zinc-blende SiGe [F-43m], -3.6% uniaxial strain along [001] by PBEsol0 -> calculated band gap 1.11 eV [experiment: Si0.5Ge0.5 (alloy, amorphous): optical gap 1.43 eV (film, hydrogenated a-Si,Ge:H, about 50 at.% Ge, magnetron sputtered, Tauc plot)]
LaRh2P [Cmmm] by MACE-MPA-0 (machine-learned potential) -> energy of formation -1.05 eV per atom
Ni7Si [P-6m2] by DFT (PBEsol) -> energy of formation -0.23 eV per atom
FeNi2Te4 [C2/m], -1% biaxial strain in the (100) plane by DFT (PBEsol) -> volume 19.0 Å³ per atom
SnSeTe, two-dimensional structure, +2% biaxial strain in its plane by r2SCAN+rVV10 -> mean distance to the nearest neighbour 2.830 Å, height between the outermost atoms 9.846 Å, shortest distance from Se to its first shell of neighbours 2.785 Å, longest distance from Se to its first shell of neighbours 2.785 Å
HfAl2F8 [C2/m] by DFT (PBEsol) (remark: doubtful) -> mean electron mass 5.40 electron masses
Mg4Mo3WN8 [Imm2], -3% biaxial strain in the (001) plane by evGW0@r2SCAN -> calculated band gap 1.21 eV
C12H10Cl2HgN2O4 [P-1], at 1.5 GPa by r2SCAN+D3(BJ) -> lattice constant a 3.653 Å, lattice constant b 6.261 Å, lattice constant c 14.25 Å, density 2.725 g/cm³, mean distance to the nearest neighbour 1.264 Å, shortest distance from N to its first shell of neighbours 1.327 Å [experiment: C12H10Cl2HgN2O4 (P-1): a = 3.83, b = 6.563, c = 14.583 Å (single crystal, 298 K, single-crystal X-ray diffraction, on the paper's own axes)]
Ba4CrCuF12 [C2/m] by DFT (r2SCAN) -> lattice constant a 5.993 Å, lattice constant b 15.65 Å, lattice constant c 5.990 Å, density 5.276 g/cm³, mean distance to the nearest neighbour 2.212 Å, β of the conventional cell 90.00 °
C10H8As3O6Nb [C2] by rVV10 -> mean electron mass 1.27 electron masses
RbK2P [P4/mmm], P4/mmm order with 33% unlike pairs by DFT (r2SCAN) -> density of states within about 0.4 eV of the Fermi level 0.689 states/eV per atom, energy relative to the Fm-3m order 321.4 meV/atom
TaMoSi2C4 [P3m1], P3m1 order with 10% unlike pairs by revTPSS (remark: doubtful: it includes the strain energy of another functional's geometry) -> energy relative to the P3m1 order with 20% unlike pairs 16.01 meV/atom